## TiNb7N12 in Pm, monoclinic, compare: mixture
DFT (PBEsol) results
volume V from the PBE functional revised for solids (PBEsol): 9.68 Å³ per atom
formation energy calculated with the PBEsol functional: -1.147 eV per atom

## Y5Ni10Al2 in Imm2, compare: mixture
DFT (PBEsol) results
volume V from the PBE functional revised for solids (PBEsol): 15.82 Å³ per atom
formation energy calculated with the PBEsol functional: -0.454 eV per atom

## ErNiSn in P6_3mc, hexagonal, compare: structure
DFT (PBEsol) results
remark: 4f levels left out
volume V from the PBE functional revised for solids (PBEsol): 19.48 Å³ per atom
formation energy calculated with the PBEsol functional: -0.664 eV per atom
observed: ErNiSn (Pnma): volume = 19.88 Å³/atom (diffraction)

## Ti6Pt7Ge3As4 in R3, rhombohedral, compare: mixture
DFT (PBEsol) results
volume V from the PBE functional revised for solids (PBEsol): 18.05 Å³ per atom
formation energy calculated with the PBEsol functional: -0.776 eV per atom

## Pt3Rh6Se16 in P2/m, monoclinic, compare: mixture
DFT (PBEsol) results
volume V from the PBE functional revised for solids (PBEsol): 19.62 Å³ per atom
formation energy calculated with the PBEsol functional: -0.398 eV per atom

## CaY2Al6 in I4_1/amd, tetragonal, compare: mixture
DFT (PBEsol) results
volume V from the PBE functional revised for solids (PBEsol): 20.10 Å³ per atom
formation energy calculated with the PBEsol functional: -0.470 eV per atom

## FeSi-type osmium monosilicide, compare: mixture
DFT (PBEsol) results
volume V from the PBE functional revised for solids (PBEsol): 13.34 Å³ per atom
formation energy calculated with the PBEsol functional: -0.407 eV per atom
observed: volume = 13.22 Å³/atom (diffraction), formation enthalpy = -65.2 kJ/mol, or -0.338 eV/atom (298 K)

## CsZr14S12 in Cmmm, orthorhombic, compare: mixture
DFT (PBEsol) results
volume V from the PBE functional revised for solids (PBEsol): 20.14 Å³ per atom
formation energy calculated with the PBEsol functional: -1.538 eV per atom

## inverse spinel magnesium indium oxide in P4_122, tetragonal, compare: mixture
DFT (PBEsol) results
volume V from the PBE functional revised for solids (PBEsol): 12.51 Å³ per atom
formation energy calculated with the PBEsol functional: -1.943 eV per atom

## Sc6Hf2WC8 in P-31m, compare: mixture
DFT (PBEsol) results
volume V from the PBE functional revised for solids (PBEsol): 12.77 Å³ per atom
formation energy calculated with the PBEsol functional: -0.599 eV per atom

## La3Cr2N6 in I4/mmm, tetragonal, compare: mixture
DFT (PBEsol) results
volume V from the PBE functional revised for solids (PBEsol): 13.02 Å³ per atom
formation energy calculated with the PBEsol functional: -1.170 eV per atom
highest PBEsol on-site magnetic moment: 0.56 μB

## Ir2PtGe7 in I4/mmm, compare: mixture
DFT (PBEsol) results
volume V from the PBE functional revised for solids (PBEsol): 16.82 Å³ per atom
formation energy calculated with the PBEsol functional: -0.269 eV per atom

## Cs11Sb3O13 in P1, compare: mixture
DFT (PBEsol) results
volume V from the PBE functional revised for solids (PBEsol): 27.70 Å³ per atom
formation energy calculated with the PBEsol functional: -1.503 eV per atom

## Ba3In2N4 in C2/c, monoclinic, compare: mixture
DFT (PBEsol) results
volume V from the PBE functional revised for solids (PBEsol): 19.57 Å³ per atom
formation energy calculated with the PBEsol functional: -0.371 eV per atom